We ran PBE+rVV10L on a freestanding sheet of MoZrTiS6 and found that its formation energy per atom is -1.09 eV/atom.
We ran optB86b-vdW on VAs2 (P6222) (remark: doubtful: it includes the strain energy of another functional's geometry) and found that its formation energy per atom is -0.02 eV/atom.
When HfMn6Sn6 (P6/mmm) (-0.75% axial strain in the [0001] direction) is calculated with GGA-PBEsol, the magnetic moment is 0.97 μB per atom.
We ran HSE03 on SrMg2Sb2 (P-3m1) and found that its calculated bandgap energy is 1.41 eV.
We ran GGA-PBE on Sn2Si3Ge5 (I-4m2) (remark: doubtful: it includes the strain energy of another functional's geometry) and found that its formation energy per atom is 0.10 eV/atom.
We ran DFT-LDA on Cs2In2Br3F3 (R3m) and found that its electron band mass is 0.59 m_e.
We ran PET-MAD-S 1.6 (machine-learned potential) on NiAs-type TiAs (P63/mmc) (+1.6% biaxial strain in the (0001) plane) and found that its lowest optical phonon frequency at Γ (imaginary shown as negative) is 184.6 cm⁻¹.
We ran r²SCAN on ordered Hf0.5Zr0.5SiO4 (C222) (+1% axial strain in the [100] direction) (remark: without LO-TO splitting) and found that its highest-frequency Γ mode without LO–TO splitting is 899 cm⁻¹. When unstrained Hf0.5Zr0.5SiO4 (alloy, I41/amd) is measured, the highest zone-centre phonon is 1014 cm⁻¹ (Raman spectroscopy).
We ran RPBE on Be5Sc (P6/mmm) (-1.5% (0001) biaxial strain, out-of-plane dimension fixed) and found that its D(E) averaged from about 0.2 eV below to about 0.2 eV above E_F is 0.276 states/eV per atom.
When ScYN2 (P4/mmm) is calculated with MACE-MPA-0 (machine-learned potential), the elastic constant C44 is 149.0 GPa.
We ran DFT-LDA on ordered Ti0.5Zr0.5N (P-6m2) (+1% biaxial strain parallel to (10-10)) and found that its unit cell dimension c is 5.279 Å, its density is 6.594 g/cc, its mean nearest-neighbor separation is 2.159 Å, its shortest center-to-vertex distance in the Ti coordination polyhedron is 2.136 Å, its distance from titanium to the furthest atom in its first coordination sphere is 2.159 Å and its relative change in the (10-10) interplanar spacing is -0.554 %.
We ran r²SCAN on Ta2WCN2 (Pm) and found that its unit-cell parameter a is 5.173 Å, its lattice parameter b is 2.891 Å, its unit cell dimension c is 5.236 Å, its density is 14.27 g/cc, its mean nearest-neighbor separation is 2.079 Å and its lattice angle β of the conventional cell is 119.5 °.
We ran MS2 on CoPdGe (P4/nmm) and found that its magnetic moment is 0.28 μB per atom.
When cinnabar-type CdTe (P3221) is calculated with DFT-LDA, the G_H is 16.29 GPa, the Young's modulus (Voigt–Reuss–Hill average) is 39.67 GPa, the elastic constant C11 is 41.10 GPa, the elastic constant C12 is 4.17 GPa, the elastic constant C13 is 16.61 GPa and the elastic constant C33 is 66.92 GPa. As measured, CdTe (F-43m) has a shear modulus of 14.2 GPa. As measured, CdTe (cubic, F-43m) has a Young's modulus of 36.52 GPa.
We ran PET-OMAD-S (machine-learned potential) on Ag3Zn3Ge2 (Pmm2) (+2.4% (001) biaxial strain, out-of-plane dimension fixed) and found that its elastic strain energy is 10.11 meV per atom and its mean in-plane stress σ_∥ (positive = tensile) is 3.906 GPa.
When Li2CO3 (C2/m) is calculated with RPBE, the V/N is 9.8 Å³/atom. Measurements on Li2CO3 (C2/c) find a volume of 9.74 Å³/atom (diffraction).